DFT results

IrRaSb [P2_13, No. 198] by r2SCAN => density 9.85 g/cm³, energy above competing phases 50 meV/atom, cohesive energy 4.41 eV/atom, states at Fermi level 0.24 per eV per atom
CaS2C2N2 [C2/c, No. 15] by r2SCAN+rVV10 => volume 17 Å³/atom; vs observed: volume 17.37 Å³/atom (diffraction)
ZrWMoO8 [P3m1] by the Bethe-Salpeter equation (on r2SCAN's bands) => total oscillator strength of the first bright exciton 0.13 per nm³, height of the lowest singlet exciton above the lowest triplet 376.3 meV, best-polarised oscillator strength of the first bright exciton 0.2 per nm³, binding energy of the lowest singlet exciton by the Bethe-Salpeter equation 1.502 eV, height of the first bright exciton above the lowest singlet 164 meV
Ti2ZrS6 [P2_1/m, No. 11] by r2SCAN+rVV10 => net moment 0.0 μB/atom
Zn3Ir4Ge [Im-3m, No. 229] by PBEsol, Reuss's bound at 300 K => Reuss bulk modulus at 300 K by PBEsol 235.5 GPa
Th2RbSe6 [Immm, No. 71] by r2SCAN+rVV10 => density 6.42 g/cm³, energy above competing phases -31 meV/atom, cohesive energy 5.00 eV/atom, states at Fermi level 0.08 per eV per atom
Mg3GaN3 [R3m] by r2SCAN => volume 12 Å³/atom
Sb5Te4 [C2/m, No. 12], wavelength: 633, thickness: 10 by PBEsol => mean absorption of a small sphere in water from 400 to 700 nm 8.3 μm² per μm³, mean absorption of a small sphere in water from 700 to 1350 nm 2.2 μm² per μm³, mean ε2 of the transitions between bands from 800 to 2500 nm 67.0
Ni2CsAs2 [I4/mmm, No. 139] by r2SCAN+rVV10 => density 5.96 g/cm³, energy above competing phases 18 meV/atom, cohesive energy 3.80 eV/atom, states at Fermi level 0.48 per eV per atom
MgF2 [I4_1/amd, No. 141] by HSE06 => calculated least direct gap 9.78 eV; vs observed: MgF2 (P42/mnm): band gap 12.2 eV
SnHfO4 [Pnc2, No. 30] by a calculation of effective masses (r2SCAN on HSE06's structure, without spin-orbit coupling) => hole mass in the lightest direction 1.17 mₑ, hole mass in the heaviest direction 9.93 mₑ, holes' distance to the next band at their edge 0.11 eV, electrons' least distance to the next band, among the states near their edge 2.14 eV, holes' least distance to the next band, among the states near their edge 0.03 eV
Pt9Pd6IrP2 [C2/m, No. 12] by r2SCAN => width of the hyperbolic range of photon energy 0.00 eV, chroma C* 4, lightness L* 85, redness a* 0.00, yellowness b* 4, least plasma energy over polarisations 2.50 eV